Calculated properties

* intermetallic Fe₄Rh₅In (P4/mmm): r2SCAN log moment slope with log volume 0.33, hydrostatic bulk modulus 197 GPa
* Ca9In3N2 (P-3m1): r2SCAN log moment slope with log volume -0.03, hydrostatic bulk modulus 38.5 GPa
* chromium(III) nitride (F4̄3m): r2SCAN log moment slope with log volume 0.96, hydrostatic bulk modulus 222 GPa; vs expt.: CrN (Pnma): bulk modulus 262 GPa (powder, 295 K, synchrotron XRD in a diamond-anvil cell)
* intermetallic MoCrCoIr (Pmmm): r2SCAN log moment slope with log volume 3.23, hydrostatic bulk modulus 206 GPa
* strontium palladium silver nitride (Sr₂PdAgN) (P4/mmm): r2SCAN log moment slope with log volume 1.28, hydrostatic bulk modulus 59.9 GPa
* Mg4Co7As6 (Im-3m): r2SCAN log moment slope with log volume 5.05, hydrostatic bulk modulus 126 GPa
* scandium nickel antimonide (Sc₆NiSb₂) (P6̄2m): r2SCAN log moment slope with log volume 0.52, hydrostatic bulk modulus 78.3 GPa
* Mn3Ga4 (C2/m): r2SCAN log moment slope with log volume 0.87, hydrostatic bulk modulus 76.3 GPa